DFT results

ScGa<sub>3</sub>H (scandium gallium hydride) in Pm-3m; DFT-r2SCAN; bulk elastic modulus 79 GPa
Pb<sub>7</sub>Sb<sub>2</sub>F<sub>20</sub> in Imm2; DFT-HSE06; calculated direct band gap 5.77 eV; calculated SOC-corrected band gap 5.32 eV
NaGaSnP2 in P63mc, temperature: 300; DFT-HSE06; HSE06 κ<sub>ph</sub>(300 K) along the crystallographic c axis from the Peierls–Boltzmann equation 1.27 W m⁻¹ K⁻¹
ZnSiSe<sub>3</sub> (103) in I-42d; r2SCAN+rVV10; γ<sub>surf</sub> 0.53 J m-2
ZnGa<sub>2</sub>GeN<sub>4</sub> (110) in Pmc2<sub>1</sub>; DFT-r2SCAN; γ<sub>surf</sub> 2.01 J m-2
BiSc6Se5 in C2/m; DFT-r2SCAN; ρ 5.63 g/cm^3; energy above the convex hull of competing phases 54 meV per atom; cohesive energy (E<sub>coh</sub>) 4.87 eV atom⁻¹; D(E<sub>F</sub>) 0.54 per eV per atom
BaAs<sub>2</sub>O<sub>6</sub> (2-1-12) in P-31m; DFT-r2SCAN; γ<sub>surf</sub> 0.68 J m-2
barite (BaSO<sub>4</sub>); r2SCAN+rVV10; total magnetic moment per atom 0.00 Bohr magnetons per atom
PbBi4Sb4Se in I4; r2SCAN+rVV10; G-modulus 14 GPa; Young's modulus 39 GPa
Y2Si2O7 in P41212, (001) surface; DFT-r2SCAN; ionization potential (IP) 5.79 eV
tetragonal perovskite TiSnO3 in P4mm; DFT-HSE06 (remark: or more); smallest HSE06 direct gap between the top two valence bands near the band edge 3.00 eV
AgSbO<sub>3</sub> in F-43m; DFT-r2SCAN; atomic volume 13.6 Å³ per atom; vs measured: AgSbO3 (Fd-3m): volume 13.44 Å³/atom (298 K, diffraction)